rock-salt LiCl, (110)-oriented surface, 3.6 Å thin film by r2SCAN -> theoretical minimum direct band gap 6.049 eV; vs observed: bulk LiCl (Fm-3m): band gap = 9.4 eV
HfZrO₄ (I4₁/a), (110)-oriented surface, 5.4 Å thin film by PBEsol -> CBM depth below vacuum 2.44 eV